DFT (PBEsol) run on CoNiSi4, (100)-cut slab, about 8 Å thick ({110} on the underlying cubic axes) finished: average DOS within approximately ±0.2 eV of the Fermi level = 0.408 states/eV per atom
r2SCAN meta-GGA run on TiGeSi (Fdd2), Zr replacing Ti, 8.33% Zr finished: cell parameter a = 4.931 Å, unit cell dimension b = 8.681 Å, cell parameter along the c axis = 8.468 Å, avg. dopant–NN distance (10 neighbors) = 2.791 Å, relative change in volume per atom = 1.475 %
PET-OMAD-S (machine-learned potential) run on ordered Hf0.875Zr0.125C (P4/mmm), neutral missing C atom (site 3 of 4), 32-atom cell, from the pure elements finished: ΔE_f = 1.57 eV
DFT (PBEsol) run on Ge (Ia-3), (110) surface, 7.4 Å film, hydrogen-capped finished: electron affinity = 3.87 eV
DFT (PBE) run on TiGeO4 (I41md) finished: average electronic part of the relative permittivity = 6.287, static refractive index n(0) averaged over directions = 2.507
r2SCAN meta-GGA run on Hf2TiC3 (P-3m1) finished: enthalpy of formation = -1.10 eV per atom
DFT (PBEsol) run on RbCu4S3 (P4/mmm), neutral missing Rb atom, 32-atom cell finished: average outward breathing displacement of the defect's nearest neighbours = 0.000 Å, largest host-atom relaxation distance = 0.036 Å
PET-OMat-S+D3(BJ) (machine-learned potential) run on 4H-silicon carbide (P63mc), Al replacing Si (site 1 of 2), 1 in 16 finished: substitution energy E_sub = 1.61 eV
DFT-LDA run on ordered CsPbCl1.5Br1.5 (Amm2) finished: m_h* (harmonic average over directions) = 0.253 m_e
r2SCAN meta-GGA run on MoTe2, sheet finished: IP = 5.06 eV
PBE0@PBE run on CaCdF4(1 0 0) surface (Pmmn), 5.8 Å film finished: electron affinity = 2.41 eV
DFT-LDA run on In3AlO6 (R3), neutral Al-on-In antisite (site 2 of 3), 40-atom cell finished: computed max. energy gap near E_F = 1.486 eV, computed ε(lowest unoccupied) − ε(highest occupied) = 1.486 eV
PET-OMat-S (machine-learned potential) run on delta′-dititanium nitride(1 1 0) surface, 7.3 Å film finished: surface energy = 2.54 J m-2
DFT (PBEsol) run on L12 PdCu3(1 1 1) surface, 4.2 Å film finished: computed band gap = 0.00 eV; vs observed: bulk PdCu3 (Fm-3m): band gap = 0 eV (a metal, no gap)
r2SCAN meta-GGA run on Ta3NbO10 (Cm) (remark: doubtful: it includes the strain energy of another functional's geometry) finished: alloy formation enthalpy from the Cmmm parent compounds Ta2O5 and Nb2O5 = -0.257 meV atom⁻¹
rSCAN run on ordered Cd0.5Zn0.5Se(11-20) surface (R3m), 4.2 Å film finished: computed lowest direct band-gap energy E_dir = 2.446 eV; vs observed: bulk Cd0.5Zn0.5Se (alloy, F-43m): band gap = 2.1 eV (experimental value quoted from Adachi's 2009 compilation)